crystal & symmetry & case & theory & remark & result & experiment \\
\hline
trigonal Cd2ZnCl6 & P-3m1 & ε = +4.5% along [11-20], all other strain components zero & PBE+D3(BJ) & - & energy relative to the unstrained cell 6.588 meV/atom; uniaxial stress, positive in tension 1.917 GPa & - \\
Cd2In3AlO8 & R-3m & - & GGA-PBEsol & - & energy of formation -1.8 eV per atom & - \\
monoclinic PtCuAl2 & P2/m & - & GGA-PBEsol & - & volume 14 Å³ per atom & - \\
tetragonal AuTlSe2 & I-4m2 & +0.5% (001) biaxial strain & optB88-vdW & - & density of states within about 0.2 eV of the Fermi level 0.825 states/eV per atom; mean Fermi velocity 3.638 10⁵ m/s; energy relative to the unstrained cell 0.059 meV/atom; mean in-plane stress, positive in tension 0.096 GPa & - \\
tetragonal InLiO & P4/mmm & +1.5% (001) biaxial strain & DFT-LDA & - & density of states within about 0.2 eV of the Fermi level 0.155 states/eV per atom; energy relative to the unstrained cell 3.088 meV/atom; mean in-plane stress, positive in tension 2.463 GPa & - \\
GdPt2C & P6222 & - & PBE+U & - & net moment 1.8 μB per atom & - \\
monoclinic Si11C & Pm & (001) biaxial strain, ε_∥ = +1%, ε_⊥ = 0 & GGA-PBE & - & density of states within about 0.4 eV of the Fermi level 0.064 states/eV per atom; energy relative to the unstrained cell 2.564 meV/atom; mean in-plane stress, positive in tension 2.224 GPa & - \\
tetragonal HfSnO4 & P-4m2 & - & GW (G0W0 from PBE) & - & calculated band gap 3.1 eV & - \\
tetragonal WIrO6 & P4/mmm & +0.5% (100) biaxial strain & DFT-LDA & - & density of states within about 0.2 eV of the Fermi level 0.406 states/eV per atom & - \\
orthorhombic AlB7N8 & Pmm2 & - & r2SCAN+D3(BJ) & - & energy of formation -1.2 eV per atom & - \\
W2Ni3Si & P63/mmc & -1.5% uniaxial strain along [0001] & SevenNet-l3i5 (machine-learned potential) & - & volume 12 Å³ per atom & - \\
InGa4As5 & R3m & - & GFN1-xTB (tight binding) & - & elastic constant C44 22.37 GPa; Poisson's ratio (Hill average) 0.302; Vickers hardness (empirical estimate) 3.995 GPa; longitudinal speed of sound in a polycrystal 4.214 km/s; transverse speed of sound in a polycrystal 2.242 km/s; elastic Debye temperature 257.7 K & - \\
orthorhombic Si2N2O & Cmc21 & +1% uniaxial deformation along [010] & GGA-PBE & without LO-TO splitting & top optical phonon 1043 cm⁻¹ & - \\
monoclinic FeNi5O6 & C2/m & +2% (001) biaxial strain & GGA-PBEsol & not the ground state & density of states within about 0.4 eV of the Fermi level 0.898 states/eV per atom; spin polarisation near the Fermi level -57.44 %; largest spin moment on one atom 3.788 μB & - \\
trigonal Sn2Ge3Pb7 & P3m1 & - & GGA-PBEsol & - & energy of formation 0.3 eV per atom & - \\
Ca3SiSe & P3m1 & - & GGA-PBE & - & lowest optical phonon at the zone centre (negative if imaginary) 70.73 cm⁻¹ & - \\
hexagonal Lu3Ni11C4 & P6/mmm & - & GGA-PBE & - & net moment 0.0 μB per atom & - \\
wurtzite InP & - & - & GGA-PBEsol & - & volume 25 Å³ per atom & InP (F-43m): volume = 25.27 Å³/atom (diffraction) \\
rhombohedral ordered Cs0.5Na0.5F & R-3m & - & revPBE & without LO-TO splitting & top optical phonon 253 cm⁻¹ & - \\
CdMgSSe & R3m & - & DFT-LDA & - & energy of formation -1.0 eV per atom & - \\
FeCoF4 & Cmmm & - & GGA-PBE & - & largest spin moment on one atom 3.631 μB; shear modulus (Hill average) 32.17 GPa; Young's modulus (Hill average) 87.35 GPa; Poisson's ratio (Hill average) 0.358; longitudinal speed of sound in a polycrystal 5.792 km/s; transverse speed of sound in a polycrystal 2.726 km/s & - \\
orthorhombic Pt3Hg3Ga2 & Pmm2 & - & GGA-PBEsol & - & density of states within about 0.2 eV of the Fermi level 0.338 states/eV per atom & - \\
In2GaSe2S & Cm & +2.4% biaxial strain in the (100) plane, other dimensions held & PBE+D3(BJ) & - & energy relative to the unstrained cell 5.388 meV/atom; mean in-plane stress, positive in tension 1.460 GPa & - \\
1T-HfS2 & P-3m1 & [1-100], [11-20] shear strain component = +3.38% & DFT-LDA & without LO-TO splitting & top optical phonon 336 cm⁻¹ & unstrained HfS2 (P-3m1): highest zone-centre phonon = 338 cm⁻¹ (Raman at room temperature) \\
rhombohedral Pd4Ni3 & R-3m & - & GGA-PBEsol & - & density of states within about 0.2 eV of the Fermi level 1.622 states/eV per atom; spin polarisation near the Fermi level -67.78 %; largest spin moment on one atom 0.908 μB & - \\
rhombohedral GaFe3O6 & R3 & - & GGA-PBEsol & doubtful & calculated band gap 0.4 eV & - \\
monoclinic V2O5 & C2/m & - & PBE+D3(BJ) & - & density 3.642 g/cm³; mean distance to the nearest neighbour 1.804 Å; lattice constant a 11.09 Å; lattice constant b 2.879 Å; lattice constant c 5.211 Å; β of the conventional cell 94.74 ° & V2O5 (orthorhombic, Pmmn): density = 3.35 g/cm³ (theoretical density) \\
cubic ordered In0.75Ga0.25P & P-43m & in the In3GaAs4 lattice & PET-OMAD-S (machine-learned potential) & - & bulk modulus 40 GPa & - \\
orthorhombic Pt4Ni2Ge2Si & Amm2 & -1% (001) biaxial strain & GGA-PBEsol & - & lattice constant a 3.475 Å; lattice constant b 10.98 Å; lattice constant c 6.518 Å; density 14.30 g/cm³; mean distance to the nearest neighbour 2.402 Å; shortest distance from Si to its first shell of neighbours 2.387 Å & - \\
MnCo3 & Pm-3m & on the lattice of TiCo3 & SCAN & - & density of states within about 0.2 eV of the Fermi level 0.502 states/eV per atom; mean Fermi velocity 4.442 10⁵ m/s; spin polarisation near the Fermi level -40.85 %; largest spin moment on one atom 3.641 μB & unstrained Co0.75Mn0.25 (alloy, Fm-3m): ordered moment = 0.6 μB (for Co, average moment) \\
trigonal GeC & P3m1 & - & PET-MAD-S 1.6+D3(BJ) (machine-learned potential) & - & volume 12 Å³ per atom & - \\
trigonal TiCoAl2 & P3m1 & - & SevenNet-l3i5 (machine-learned potential) & doubtful: it relaxed to a cell whose proportions differ from the given one's by over 8% & bulk modulus 123 GPa & - \\